Compound	Symmetry	System	Method	Result	observed
rubidium hexachlorotitanate	No. 164	-	r2SCAN	average volume per atom 27.5 Å3/atom	Rb2TiCl6 (Fm-3m): volume 27.13 Å³/atom (diffraction)
Sc₂GaN₃	No. 12	-	PBEsol	frequency of the lowest Γ-point optical mode (negative values denote imaginary frequencies) 75.86 cm^-1	-
CdPtSn2O6	Cmmm	at 1.5 GPa	rev-vdW-DF2	calculated bandgap energy 0.00 eV	-
Sc₃In₂GaN₆	No. 156	-	r²SCAN+D3(BJ)	calculated smallest direct gap 1.615 eV	-